Benchmark for CaPO3F·2H2O (P-1)

### Volume
| source | value | notes |
|---|---|---|
| HSE06+D3 | 9.94 Å³/atom | calculated |
| r²SCAN+rVV10 | 9.88 Å³/atom | calculated |
| expt. | 10.41 Å³/atom | diffraction |